Computed values

[DFT (PBEsol)] CaSnTe2 in P4/mmm: Voigt–Reuss–Hill shear modulus = 24.87 GPa, Young's modulus (Voigt–Reuss–Hill average) = 62.96 GPa, single-crystal elastic constant C11 = 79.31 GPa, single-crystal elastic constant C12 = 44.12 GPa, single-crystal elastic constant C13 = 9.89 GPa
[MACE-MPA-0 (machine-learned potential)] HfMnFeP2 in F222: Γ-point frequency of the computational cell's topmost phonon branch = 383.4 cm^-1
[DFT (r2SCAN)] zinc telluride in P6422, +2.4% biaxial strain in the (11-20) plane: volume per atom = 26.7 Å³/atom; vs lab value: unstrained ZnTe (F-43m): volume = 28.22 Å³/atom (diffraction)
[DFT (PBEsol)] SnTl2Se2O8 in R-3m: Voigt–Reuss–Hill shear modulus = 10.52 GPa, Young's modulus (Voigt–Reuss–Hill average) = 28.69 GPa, single-crystal elastic constant C11 = 54.29 GPa, single-crystal elastic constant C12 = 36.97 GPa, single-crystal elastic constant C13 = 22.52 GPa
[MS0] TiTa2Mo in F-43m: electronic density of states near the Fermi level (within about 0.2 eV) = 1.421 states/eV per atom, Fermi velocity averaged over the Fermi surface = 4.757 10⁵ m/s
[r²SCAN+D4] beryllium telluride in P42/mnm, +2% uniaxial strain along [110], other dimensions held (remark: without LO-TO splitting): highest-frequency Γ mode without LO–TO splitting = 501 cm^-1; vs lab value: BeTe (F-43m): highest zone-centre phonon = 461 cm⁻¹ (film, Raman scattering)
[r²SCAN+D3(BJ)] Mg2SnS3O in Cm (remark: without LO-TO splitting): highest-frequency Γ mode without LO–TO splitting = 581 cm^-1
[mBEEF] Hf2VAu in P4/mmm: ΔHf = -0.31 eV/atom
[DFT (r2SCAN)] Ti2IrCu5 in C222: electron-phonon resistivity at 300 K = 34.0 uOhm cm
[B1WC] Mg2Cd3Se3Te2 in R3m: computed bandgap = 1.21 eV
[r²SCAN+rVV10] vanadium(IV) telluride in P-6m2, +1% biaxial strain in the (0001) plane: net spin moment = 0.33 μ_B/atom
[r²SCAN+D3(BJ)] OsOBr2 in Immm: lowest optical phonon frequency at Γ (imaginary shown as negative) = 87.86 cm^-1
[DFT (LDA)] Zr3S4Se2 in Cm: computed bandgap = 0.33 eV
[evGW0@r²SCAN] InScN2 in I-42d: computed smallest valence-to-conduction band gap at the same k-point = 3.164 eV
[PET-MAD-S 1.6 (machine-learned potential)] half-Heusler TiPtGe in F-43m, +3% biaxial strain in the (110) plane: volume per atom = 18.1 Å³/atom
[hybrid DFT (HSE06)] LaGaSe2 in P21, +2% biaxial strain in the (001) plane: volume per atom = 25.8 Å³/atom